Within evGW@r2SCAN, Na2AgTiF7 [Cm] is found to have a theoretical electronic band gap of 7.73 eV.
Hg4SiGe3Te4 [P3m1] (-1.5% biaxial strain in the (0001) plane) was studied in HSE06, where its theoretical electronic band gap equals 0.00 eV.
Within WC, Mo5Pt3 [Cmmm] (on the lattice of Nb5Pt3) is found to have a theoretical electronic band gap of 0.00 eV.
In experiments on CuO2Y (phase not stated), the optical gap is 3.5 eV. Within DD-r2SCANH, 3R-CuO2Y is found to have a theoretical electronic band gap of 4.57 eV.
Al3GaN2P2 [P3m1] (biaxially strained by +4.5% in the (0001) plane, cell otherwise fixed) was studied in vdW-DF2, where its theoretical electronic band gap equals 0.00 eV.
Within LDA, intermetallic In3AlBi4 [P-43m] is found to have a theoretical electronic band gap of 0.00 eV.
Within HSE06, CaPtH4 (calcium platinum hydride) [Immm] is found to have a theoretical electronic band gap of 1.84 eV.
As measured, MgO (Fm-3m) has a band gap of 7.8 eV (direct). Within DD-r2SCANH, MgO (magnesium oxide) [P4_2/mnm] is found to have a theoretical electronic band gap of 7.19 eV.
Within LDA, BMg3N3 [P4/mmm] (ε_[001] = -2.4%, uniaxial) (remark: doubtful: the gap is so narrow that the bands may be crossed or inverted) is found to have a theoretical electronic band gap of 0.03 eV.
Within HSE06, FrGaTe2 [P63/mmc] is found to have a theoretical electronic band gap of 0.45 eV.
Experiment gives unstrained ZrSe3 (ZrSe3 type, P21/m) an optical gap of 1.25 eV. ZrSe3 [P21/m] (+1.5% biaxial strain in the (001) plane) was studied in HSE03+SOC, where its theoretical electronic band gap equals 0.97 eV.
Experimentally, Bi0.5Na0.5TiO3 (rhombohedral perovskite, R3c) has a band gap of 3.07 eV (powder, UV-vis absorption). Within r2SCAN, NaTi2BiO6 (sodium titanium bismuth oxide) [R3] is found to have a theoretical electronic band gap of 3.09 eV.
intermetallic Zn2Sc2Zr [I4/mmm] was studied in HSE06, where its theoretical electronic band gap equals 0.00 eV.
Within SCAN0, BaLaO6RuSr [R3] (ε_[11-20] = +1.5%, uniaxial) (remark: not the ground state) is found to have a theoretical electronic band gap of 3.60 eV.
Within PBEsol, WAlO4 [Cmmm] (-4.5% uniaxial strain along [001], other dimensions held) is found to have a theoretical electronic band gap of 0.00 eV.
Experiment gives InGaP2 (phase not stated) a band gap of 1.83 eV (p-type). Within PBEsol, InGaP2 [Cm] is found to have a theoretical electronic band gap of 0.85 eV.
Within HSE06, intermetallic TiNiCuAl [F-43m] (-0.5% equibiaxial strain in (001)) is found to have a theoretical electronic band gap of 0.00 eV.
GaAl2As2Bi [I-4m2] (on the lattice of GaAl2As2Sb) was studied in HSE06, where its theoretical electronic band gap equals 1.19 eV.
GeMgO6Sc2 [P-3m1] (+0.8% equibiaxial strain in (0001)) was studied in M05-2X, where its theoretical electronic band gap equals 3.73 eV.
Measurements on unstrained BP (zinc blende, F-43m) find a band gap of 2.02 eV (single crystal, 298 K, indirect, photo-emf at Au contact). zinc-blende BP [F-43m] (-2.4% uniaxial strain along [001]) was studied in HSE06, where its theoretical electronic band gap equals 1.47 eV.
Within HSE06, KLiPdF6 (potassium lithium palladium fluoride) [P312] is found to have a theoretical electronic band gap of 4.58 eV.
AgCuIn2S4 (silver copper indium sulfide) [I-42m] was studied in PBEsol, where its theoretical electronic band gap equals 0.00 eV.
Within PBE0, O2SSb2 [C2/c] is found to have a theoretical electronic band gap of 2.28 eV.
Al4BAs5 [R3m] (on the lattice of Al4BP5) was studied in revTPSS, where its theoretical electronic band gap equals 0.77 eV.
Within HSE06, intermetallic Nb6InSn [Pm-3] (ε_[001] = -1%, uniaxial) is found to have a theoretical electronic band gap of 0.00 eV.
LiInAs (lithium indium arsenide) [P-3m1] was studied in HSE12, where its theoretical electronic band gap equals 0.70 eV.
CsMgH2F [P4/mmm] was studied in DD-PBE0, where its theoretical electronic band gap equals 4.48 eV.
Within SOGGA, Sc2YAl2N5 [R3m] (remark: doubtful: the gap is so narrow that the bands may be crossed or inverted) is found to have a theoretical electronic band gap of 0.05 eV.
Within HSEsol, TiGe (titanium germanide) [Imm2] (lattice parameters set to SnGe values) (remark: doubtful) is found to have a theoretical electronic band gap of 0.31 eV.
As measured, unstrained ScPdSi (Pnma) has a band gap of 0 eV (a metal, no gap). ScPdSi (scandium palladium silicide) [P6_3/mmc] (lattice parameters set to LaPdSi values) was studied in PBEsol, where its theoretical electronic band gap equals 0.00 eV.
intermetallic AgZn2Ga [R3m] ([1-100]–[11-20] shear strain: +2.25%) was studied in HSE06, where its theoretical electronic band gap equals 0.00 eV.
CaSe2 [C2/c] was studied in HSE06, where its theoretical electronic band gap equals 1.30 eV.